Simulation summary

## triclinic LiV4O5F7 (P1)
r²SCAN+U results
modulus of rigidity: 48 GPa
Young's modulus E: 111 GPa

## tetragonal FeCo8 (I4/mmm)
DFT (r2SCAN) results
modulus of rigidity: 108 GPa
Young's modulus E: 275 GPa

## rhombohedral V3Co3Ga2 (R3m)
DFT (r2SCAN) results
modulus of rigidity: 91 GPa
Young's modulus E: 234 GPa

## monoclinic MnSn(PO4)2 (C2/m)
r²SCAN+U results
modulus of rigidity: 55 GPa
Young's modulus E: 134 GPa

## perovskite TbMnO3
r²SCAN+U results
modulus of rigidity: 79 GPa
Young's modulus E: 206 GPa

## tetragonal Mg5SeS4 (I4/mmm)
r²SCAN+rVV10 results
modulus of rigidity: 56 GPa
Young's modulus E: 136 GPa

## Li3FeSiO5 (Pna21)
r²SCAN+U results
modulus of rigidity: 46 GPa
Young's modulus E: 116 GPa

## hexagonal In2TeSe (P-6m2)
r²SCAN+rVV10 results
modulus of rigidity: 14 GPa
Young's modulus E: 36 GPa

## cubic LiCuTe (F-43m)
DFT (r2SCAN) results
modulus of rigidity: 25.1 GPa
Young's modulus E: 64.3 GPa

## orthorhombic BaAg2GeTe4 (I222)
r²SCAN+rVV10 results
modulus of rigidity: 12 GPa
Young's modulus E: 33 GPa

## tetragonal MgPd4Au4 (I4/mmm)
DFT (r2SCAN) results
modulus of rigidity: 47 GPa
Young's modulus E: 129 GPa

## rhombohedral Bi6IO12 (R-3)
DFT (r2SCAN) results
modulus of rigidity: 27 GPa
Young's modulus E: 72 GPa

## MnAsO4 (P21/c)
r²SCAN+U results
modulus of rigidity: 46 GPa
Young's modulus E: 114 GPa

## C40 TaSi2 (P6422)
DFT (r2SCAN) results
modulus of rigidity: 156 GPa
Young's modulus E: 371 GPa
measured: shear modulus = 151 GPa (295 K, resonant ultrasound spectroscopy), Young's modulus = 359 GPa (295 K, resonant ultrasound spectroscopy)

## tetragonal Nb3S2 (I4/mmm)
r²SCAN+rVV10 results
modulus of rigidity: 65 GPa
Young's modulus E: 154 GPa

## cubic Sr2Ru2O7 (Fd-3m)
DFT (r2SCAN) results
modulus of rigidity: 87 GPa
Young's modulus E: 222 GPa

## Th2IrAu (R-3m)
DFT (r2SCAN) results
modulus of rigidity: 12 GPa
Young's modulus E: 35 GPa

## Mn(SeO3)2 (P21/c)
r²SCAN+U results
modulus of rigidity: 29 GPa
Young's modulus E: 70 GPa

## TbIrIn5 (P4/mmm)
DFT (r2SCAN) results
modulus of rigidity: 40.2 GPa
Young's modulus E: 104 GPa

## orthorhombic MgPt2Ge (Cmcm)
r²SCAN+rVV10 results
modulus of rigidity: 49 GPa
Young's modulus E: 131 GPa

## Ruddlesden-Popper Ba2PbO4 (I4/mmm)
r²SCAN+rVV10 results
modulus of rigidity: 49 GPa
Young's modulus E: 126 GPa

## cubic AuSb (Fm-3m)
DFT (r2SCAN) results
modulus of rigidity: 24 GPa
Young's modulus E: 65 GPa

## rhombohedral Na4CdP2 (R-3m)
DFT (r2SCAN) results
modulus of rigidity: 14 GPa
Young's modulus E: 35 GPa

## monoclinic CaMg3Si4O12 (C2)
DFT (r2SCAN) results
modulus of rigidity: 66 GPa
Young's modulus E: 163 GPa

## ZnAs2 (I41/amd)
r²SCAN+rVV10 results
modulus of rigidity: 27 GPa
Young's modulus E: 71 GPa

## rhombohedral K2SrBe2F8 (R-3m)
DFT (r2SCAN) results
modulus of rigidity: 22 GPa
Young's modulus E: 58 GPa

## trigonal Bi2SbTe3 (P-3m1)
r²SCAN+rVV10 results
modulus of rigidity: 20 GPa
Young's modulus E: 48.9 GPa

## BaBe(PO4)F (Cc)
DFT (r2SCAN) results
modulus of rigidity: 42 GPa
Young's modulus E: 106 GPa

## cubic FeBe3 (Pm-3m)
DFT (r2SCAN) results
modulus of rigidity: 114 GPa
Young's modulus E: 275 GPa

## monoclinic Ba2V3O9 (P21)
r²SCAN+U results
modulus of rigidity: 31 GPa
Young's modulus E: 77 GPa

## TlLa3O6 (Cmc21)
DFT (r2SCAN) results
modulus of rigidity: 44 GPa
Young's modulus E: 117 GPa

## NdMnSi2 (Cmcm)
DFT (r2SCAN) results
modulus of rigidity: 68 GPa
Young's modulus E: 161 GPa